First-principles data

We ran DFT (LDA) on Sr2Sc2O5 (space group #123) (remark: doubtful: it includes the strain energy of another functional's geometry) and found that its formation enthalpy is -3.5 eV atom⁻¹.

When MgPb3TeSe3 (space group #1) (at the lattice parameters of MgCd3TeSe3) is calculated with DFT-PBEsol (remark: doubtful: the gap is so narrow that the bands may be crossed or inverted), the calculated minimum vertical band gap is 0.883 eV.

We ran DFT-r2SCAN on Na2GeSSe2 (space group #36) and found that its density is 3.122 g/cm^3, its avg. NN distance rNN is 2.467 Å, its cell length a is 13.90 Å, its unit cell dimension b is 7.883 Å, its c lattice constant is 5.993 Å and its mean Na-site bond distance (CN = 4) is 2.917 Å.

We ran DFT-PBEsol on LiTaO3 (space group Pnma) (at 12 GPa) and found that its calculated VBM–CBM gap is 2.9 eV. As measured, LiTaO3 (R3c) at ambient pressure has a band gap of 4.8 eV.

We ran DFT-PBEsol on Cu2HgSnSe2S2 (space group #42) ((001) in-plane biaxial strain of -1.6%) and found that its mean atomic volume is 22 Å³ per atom.

When Ta2Nb4As3Sb3 (space group #8) is calculated with DFT-r2SCAN, the N(E) within ~0.4 eV of EF is 0.311 states/eV per atom.

We ran DFT (LDA) on BaAu2 (space group #191) and found that its mean atomic volume is 26 Å³ per atom. Measurements on it find a volume of 27.44 Å³/atom (diffraction).

When Ga7N3As4 (space group R3m) is calculated with MACE-MPA-0 (machine-learned potential), the min. optical phonon freq. at Γ (imag. as negative) is 33.17 1/cm.

When a 2D slab of TiTe2 is calculated with DFT-r2SCAN (remark: without LO-TO splitting), the ω_max(Γ) is 271 1/cm.

When SiS2 (space group #164) (at the lattice parameters of SiSe2) is calculated with r2SCAN+D3(BJ), the median energy of optical transitions is 6.435 eV.

When C26H16Te2 (space group #13) is calculated with r2SCAN+D3(BJ), the conduction-band effective mass is 6.74 m0.

When Y2C3N6 (space group C2/m) (-1.2% biaxial strain in the (001) plane) is calculated with DFT-PBEsol, the mean atomic volume is 12 Å³ per atom.

We ran DFT-r2SCAN on K3Ag2AuAs2 (space group #12) ((001) in-plane biaxial strain of -1.2%) and found that its first-shell As bond distance (max.) is 2.562 Å and its relative change in the (001) interplanar spacing is 0.897 %.

We ran PET-OMat-S (machine-learned potential) on Ca2Pt2Hg (space group Immm) (remark: without LO-TO splitting) and found that its ω_max(Γ) is 209 1/cm.

When La4Ag2CdGa (space group #166) (at the lattice parameters of La4Ag2InGa) is calculated with BEEF-vdW, the calculated VBM–CBM gap is 0.0 eV.

When L12-ordered CrPt3 ((110) in-plane biaxial strain of +3%) is calculated with DFT-PBEsol, the mean atomic volume is 15 Å³ per atom. In the lab, unstrained CrPt3 (Pm-3m) shows a volume of 14.52 Å³/atom (diffraction).